Simulation summary

We ran DFT (r2SCAN) on ordered InAs$_{0.5}$P$_{0.5}$ in P3m1, #156 (+2% equibiaxial strain in (0001)) and found that its a is 4.322 Å, its unit-cell edge length c is 6.896 Å, its density ρ is 4.993 g/cc, its average nearest-neighbor distance is 2.602 Å, its shortest P–neighbor distance in the first coordination shell is 2.573 Å and its longest center-to-vertex distance in the P coordination polyhedron is 2.615 Å.
We ran DFT (r2SCAN) on hafnium titanium nitride (Hf$_{4}$Ti$_{3}$N$_{7}$) in C2/m, #12 and found that its a is 13.66 Å, its unit-cell parameter b is 3.117 Å, its unit-cell edge length c is 7.655 Å, its density ρ is 10.52 g/cc, its average nearest-neighbor distance is 2.169 Å and its interaxial angle β in the conventional cell is 112.2 degrees.
We ran DFT (PBEsol) on the Ti-V compound Ti$_{2}$V in P$\bar{6}$m2, #187 and found that its a is 4.444 Å, its unit-cell edge length c is 2.683 Å, its density ρ is 5.307 g/cc and its average nearest-neighbor distance is 2.605 Å.
When γ′-Fe4C in Pm-3m (no spin) is calculated with DFT (PBE), the a is 3.696 Å, the density ρ is 7.739 g/cc and the average nearest-neighbor distance is 2.001 Å.
When Sb$_{2}$S$_{3}$ in C2/m, #12 (-4.5% uniaxial deformation along [100]) is calculated with PBE+D3(BJ), the a is 13.39 Å, the unit-cell parameter b is 3.822 Å, the unit-cell edge length c is 9.379 Å, the density ρ is 4.757 g/cc, the average nearest-neighbor distance is 2.506 Å and the shortest S–neighbor distance in the first coordination shell is 2.476 Å. Measurements on unstrained Sb2S3 (black, Pnma) find a density of 4.64 g/cm³ (298 K).
We ran DFT (PBEsol) on NbSi$_{7}$C$_{8}$ in P3m1, #156 and found that its a is 3.108 Å, its unit-cell edge length c is 20.72 Å, its density ρ is 3.696 g/cc and its average nearest-neighbor distance is 1.904 Å.
We ran DFT (LDA) on ordered Sn$_{0.5}$Ge$_{1.5}$SiN$_{4}$ in Pm, #6 (+0.5% equibiaxial strain in (001)) and found that its a is 7.891 Å, its unit-cell parameter b is 3.073 Å, its unit-cell edge length c is 8.005 Å, its density ρ is 4.954 g/cc, its average nearest-neighbor distance is 1.790 Å and its shortest Si–neighbor distance in the first coordination shell is 1.734 Å.
When Tb4CoZn4Ge6 in Cmc21 is calculated with DFT (PBE), the a is 4.255 Å, the unit-cell parameter b is 18.21 Å and the unit-cell edge length c is 15.65 Å.
When holmium cobalt boride (Ho$_{2}$Co$_{7}$B$_{3}$) in P6/mmm, #191 is calculated with DFT (PBE), the a is 5.004 Å and the unit-cell edge length c is 12.74 Å. Measurements on Ho2Co7B3 (P6/mmm) find a = 5.022 Å (298 K).
When L10 PtNi in P4/mmm is calculated with DFT (PBEsol), the a is 2.680 Å, the unit-cell edge length c is 3.546 Å, the density ρ is 16.54 g/cc, the average nearest-neighbor distance is 2.595 Å, the shortest Ni–neighbor distance in the first coordination shell is 2.595 Å and the longest center-to-vertex distance in the Ni coordination polyhedron is 2.680 Å.
When scandium indium nitride (Sc$_{2}$InN$_{3}$) in I4/mmm, #139 (-1.5% equibiaxial strain in (001)) is calculated with DFT (PBE), the a is 3.187 Å, the unit-cell edge length c is 14.00 Å, the density ρ is 5.761 g/cc, the average nearest-neighbor distance is 2.239 Å, the shortest In–neighbor distance in the first coordination shell is 2.254 Å and the longest center-to-vertex distance in the In coordination polyhedron is 2.409 Å.
When cerium nickel silicide (CeNiSi$_{2}$) in Cmcm, #63 (-1% equibiaxial strain in (001)) is calculated with DFT (PBE), the a is 4.070 Å, the unit-cell parameter b is 16.16 Å, the unit-cell edge length c is 4.088 Å, the density ρ is 6.299 g/cc, the average nearest-neighbor distance is 2.491 Å and the shortest Si–neighbor distance in the first coordination shell is 2.283 Å. Measurements on unstrained CeNiSi2 (CeNiSi2 type, Cmcm) find a density of 6.12 g/cm³ (X-ray density, X-ray diffraction).
We ran DFT (r2SCAN) on Au2AgSn in P-6m2 (-0.8% biaxial strain in the (0001) plane) and found that its a is 4.225 Å, its unit-cell edge length c is 5.607 Å, its density ρ is 11.89 g/cc, its average nearest-neighbor distance is 2.788 Å, its shortest Sn–neighbor distance in the first coordination shell is 2.824 Å and its longest center-to-vertex distance in the Sn coordination polyhedron is 2.824 Å.
We ran PBE+D3(BJ) on Mo3ReS5Se3 in No. 156 and found that its a is 3.211 Å, its unit-cell edge length c is 24.43 Å, its density ρ is 6.633 g/cc, its average nearest-neighbor distance is 2.440 Å, its shortest Mo–neighbor distance in the first coordination shell is 2.405 Å and its longest center-to-vertex distance in the Mo coordination polyhedron is 2.523 Å.
When cubic GeSe is calculated with DFT (PBEsol), the a is 5.558 Å, the density ρ is 5.865 g/cc, the average nearest-neighbor distance is 2.779 Å, the shortest Se–neighbor distance in the first coordination shell is 2.779 Å and the longest center-to-vertex distance in the Se coordination polyhedron is 2.779 Å. In the lab, it shows a = 5.73 Å (high-temperature cubic B1). In the lab, GeSe (orthorhombic, Pnma) shows a density of 5.52 g/cm³.
We ran DFT (PBEsol) on tin silicide (Sn$_{7}$Si$_{5}$) in P3m1, #156 (under an applied pressure of 1 GPa) and found that its a is 4.220 Å, its unit-cell edge length c is 21.37 Å, its density ρ is 4.894 g/cc, its average nearest-neighbor distance is 2.574 Å, its shortest Sn–neighbor distance in the first coordination shell is 2.585 Å and its longest center-to-vertex distance in the Sn coordination polyhedron is 2.767 Å.
We ran DFT (PBEsol) on cobalt platinum nickel silicide (Co$_{2}$PtNiSi$_{4}$) in Pm, #6 (+2% equibiaxial strain in (010)) and found that its a is 5.274 Å, its unit-cell parameter b is 3.203 Å, its unit-cell edge length c is 5.906 Å, its density ρ is 8.058 g/cc, its average nearest-neighbor distance is 2.290 Å and its shortest Si–neighbor distance in the first coordination shell is 2.234 Å.
When YSc6InN8 in C2/m (at 12 GPa) is calculated with DFT (PBE), the a is 10.09 Å, the unit-cell parameter b is 4.521 Å, the unit-cell edge length c is 8.994 Å, the density ρ is 5.292 g/cc and the average nearest-neighbor distance is 2.213 Å.
When Cr$_{5}$B$_{2}$Si in I4/mcm, #140 is calculated with DFT (PBE), the a is 5.589 Å and the unit-cell edge length c is 10.36 Å.
When ordered WGe$_{0.75}$Si$_{1.25}$ in Cm, #8 is calculated with DFT (PBE), the a is 8.017 Å, the unit-cell parameter b is 4.632 Å, the unit-cell edge length c is 9.267 Å, the density ρ is 10.55 g/cc, the average nearest-neighbor distance is 2.624 Å and the interaxial angle β in the conventional cell is 90.01 degrees.
When tantalum niobium oxide (TaNbO$_{5}$) in Pmm2, #25 (-1% equibiaxial strain in (100)) is calculated with DFT (PBE), the a is 3.885 Å, the unit-cell parameter b is 12.94 Å, the unit-cell edge length c is 3.912 Å, the density ρ is 5.978 g/cc, the average nearest-neighbor distance is 1.892 Å and the shortest Nb–neighbor distance in the first coordination shell is 1.797 Å.
We ran DFT (LDA) on iron cobalt boride (FeCoB) in Ima2, #46 and found that its a is 4.108 Å, its unit-cell parameter b is 4.921 Å, its unit-cell edge length c is 4.917 Å, its density ρ is 8.391 g/cc, its average nearest-neighbor distance is 2.084 Å and its shortest Co–neighbor distance in the first coordination shell is 2.090 Å.
We ran DFT (PBE) on ordered Ta$_{0.25}$Nb$_{0.75}$As$_{0.5}$P$_{0.5}$ in Cm, #8 and found that its a is 12.06 Å, its unit-cell parameter b is 3.405 Å, its unit-cell edge length c is 6.830 Å, its density ρ is 8.286 g/cc, its average nearest-neighbor distance is 2.560 Å and its interaxial angle β in the conventional cell is 106.3 degrees.
We ran DFT (LDA) on ordered Ta$_{0.5}$Nb$_{0.5}$N in P3m1, #156 and found that its a is 3.125 Å, its unit-cell edge length c is 5.983 Å, its density ρ is 9.906 g/cc and its average nearest-neighbor distance is 1.964 Å.
We ran DFT (PBE) on the Ni-Fe compound NiFe in P4mm, #99 and found that its a is 2.505 Å, its unit-cell edge length c is 14.42 Å, its density ρ is 8.411 g/cc, its average nearest-neighbor distance is 2.505 Å, its shortest Fe–neighbor distance in the first coordination shell is 2.505 Å and its longest center-to-vertex distance in the Fe coordination polyhedron is 2.608 Å. Experiment gives NiFe (tetrataenite, P4/mmm) a density of 8.28 g/cm³.
We ran DFT (r2SCAN) on hexagonal ZnS (-1% equibiaxial strain in (0001)) and found that its a is 3.765 Å, its unit-cell edge length c is 6.279 Å, its density ρ is 4.197 g/cc, its average nearest-neighbor distance is 2.320 Å, its shortest Zn–neighbor distance in the first coordination shell is 2.320 Å and its longest center-to-vertex distance in the Zn coordination polyhedron is 2.330 Å. In experiments on unstrained ZnS (wurtzite 2H, P63mc), the density is 4.09 g/cm³ (X-ray density). In experiments on unstrained ZnS (wurtzite, P63mc), a = 3.814, c = 6.258 Å (metastable phase, stable above 1020 C).
We ran DFT (PBEsol) on SnSi$_{2}$C$_{3}$ in I$\bar{4}$m2, #119 (+2.4% equibiaxial strain in (001)) and found that its a is 3.308 Å, its unit-cell edge length c is 13.55 Å, its density ρ is 4.725 g/cc, its average nearest-neighbor distance is 1.968 Å, its shortest C–neighbor distance in the first coordination shell is 1.928 Å and its longest center-to-vertex distance in the C coordination polyhedron is 2.147 Å.
When naumannite (Ag$_{2}$Se) (-1.5% equibiaxial strain in (001)) is calculated with DFT (r2SCAN), the a is 4.383 Å, the unit-cell parameter b is 6.962 Å, the unit-cell edge length c is 7.880 Å, the density ρ is 8.142 g/cc, the average nearest-neighbor distance is 2.656 Å and the shortest Ag–neighbor distance in the first coordination shell is 2.645 Å. As measured, Ag2Se (P212121) has a = 4.333, b = 7.062, c = 7.764 Å (diffraction, on the paper's own axes). As measured, unstrained Ag2Se (P212121) has a density of 8 g/cm³.
When tungsten rhenium sulfide (WReS$_{4}$) in P$\bar{6}$m2, #187 is calculated with rev-vdW-DF2, the a is 3.181 Å, the unit-cell edge length c is 12.21 Å, the density ρ is 7.736 g/cc, the average nearest-neighbor distance is 2.411 Å, the shortest Re–neighbor distance in the first coordination shell is 2.402 Å and the longest center-to-vertex distance in the Re coordination polyhedron is 2.402 Å.
We ran DFT (PBEsol) on TlBiSeTe in R3m, #160 (-3% equibiaxial strain in (0001)) and found that its a is 4.237 Å, its unit-cell edge length c is 23.50 Å, its density ρ is 8.451 g/cc, its average nearest-neighbor distance is 3.032 Å, its shortest Se–neighbor distance in the first coordination shell is 2.969 Å and its longest center-to-vertex distance in the Se coordination polyhedron is 3.120 Å.
We ran PBE+U on lutetium europium silicide (Lu$_{3}$Eu$_{2}$Si$_{3}$) in P6$_{3}$/mcm, #193 and found that its a is 8.575 Å and its unit-cell edge length c is 6.436 Å.
We ran DFT (PBE) on tantalum vanadium carbide (Ta$_{5}$VC$_{6}$) in P$\bar{3}$m1, #164 (+1.5% uniaxial deformation along [11$\bar{2}$0]) and found that its a is 3.146 Å, its unit-cell edge length c is 15.22 Å, its density ρ is 12.96 g/cc, its average nearest-neighbor distance is 2.203 Å, its shortest C–neighbor distance in the first coordination shell is 2.150 Å and its longest center-to-vertex distance in the C coordination polyhedron is 2.251 Å.